DFT results

ordered ScNb3As0.5P1.5 (space group Amm2, no. 38) by PBEsol => heat of formation -0.9 eV atom⁻¹
Ca2ZnSn (space group Fm-3m, no. 225) by AM05 => B0 38 GPa
Ni7Ag2 (space group P-62m, no. 189) by r2SCAN => average volume per atom 12 A^3/atom
Sc3WHf3N8 (space group R-3m) by r2SCAN => mean density of states in a window of roughly ±0.4 eV centred on EF 0.295 states/eV per atom
Ta2NbIr3Ga3 (space group Amm2, no. 38), Amm2-ordered, unlike-pair fraction 67% by r2SCAN => mean density of states in a window of roughly ±0.4 eV centred on EF 0.346 states/eV per atom, E − E(Amm2 order, 0% unlike pairs) 0.176 meV per atom
SrCu2SiS4 (space group P-42c, no. 112), under 6 GPa by PBEsol => average volume per atom 19 A^3/atom
C6FI2N3O6 (space group C2, no. 5), uniaxial [001] strain of +1% by rVV10 => theoretical energy band gap 1.7 eV
PdFe8Pt3 (space group P2/m) by HISS (remark: doubtful: the cell isn't fully relaxed) => theoretical energy band gap 0.0 eV
SiSe2 (space group Ibam, no. 72), uniaxial [100] strain of +0.75% by r²SCAN+rVV10 => hole effective mass (harmonic mean over directions) 1.483 m0
YIrAl6 (space group P4/mmm, no. 123) by r2SCAN => theoretical energy band gap 0.0 eV
K2NiCl5 (space group I4mm, no. 107), lattice fixed to that of Rb2NiCl5 by PBEsol+DMFT => largest local d moment surviving at long times in the paramagnet 1.033 Bohr magnetons, max. d-shell μ_inst 1.391 Bohr magnetons
In5GaSe6 (space group Cm, no. 8), +2% (001) biaxial strain by r²SCAN+rVV10 => theoretical min. direct gap 0.476 eV
ordered In0.5Sc0.5N (space group Pmc2_1, no. 26), lattice fixed to that of InGaN2 by r2SCAN => hole effective mass (harmonic mean over directions) 1.449 m0, arithmetic mean of the Voigt and Reuss shear moduli 34.49 GPa, VRH Young's modulus 98.46 GPa, VRH Poisson's ratio 0.427, longitudinal acoustic velocity (polycrystalline average) 6.831 km/s
Pb2Si11C (space group Imm2, no. 44) by HSE06 (remark: doubtful: it includes the strain energy of another functional's geometry) => heat of formation 0.4 eV atom⁻¹
C14 TiCr2 (space group P6_3/mmc, no. 194), -2.25% (10-10) biaxial strain by HSE06 => theoretical energy band gap 0.0 eV
ordered Sc0.375Ga0.125Al0.5N (space group Cm, no. 8), -1% (010) biaxial strain by r2SCAN => average volume per atom 12 A^3/atom
MnSe (space group P-3m1, no. 164), -2% (0001) biaxial strain by PBEsol+DMFT => largest local d moment surviving at long times in the paramagnet 4.727 Bohr magnetons, max. d-shell μ_inst 4.755 Bohr magnetons
wurtzite BP by HSE06 => theoretical min. direct gap 3.636 eV, hole effective mass (harmonic mean over directions) 0.339 m0; vs measured: BP (F-43m): smallest direct gap = 4.25 eV (film, photo- and electroreflectance)
MnCo2Ni (space group I-4m2) by PET-OMat-S (machine-learned potential) => average volume per atom 10 A^3/atom
BaCuZn2 (space group Cmcm, no. 63), +3% (100) biaxial strain by r2SCAN => average volume per atom 23 A^3/atom
C3H9ClPb (space group P2_1/m, no. 11), under 4 GPa by HISS+SOC => theoretical energy band gap 5.7 eV
TiWIr6 (space group P-6m2, no. 187) by HSE06 => wavenumber of the lowest-lying optical phonon at the Brillouin zone centre (negative if imaginary) 105.1 1/cm
In6GaSb7 (space group R3, no. 146) by LDA => heat of formation -0.1 eV atom⁻¹
TiIr2Ge (space group Fm-3m, no. 225) by PBEsol => theoretical energy band gap 0.0 eV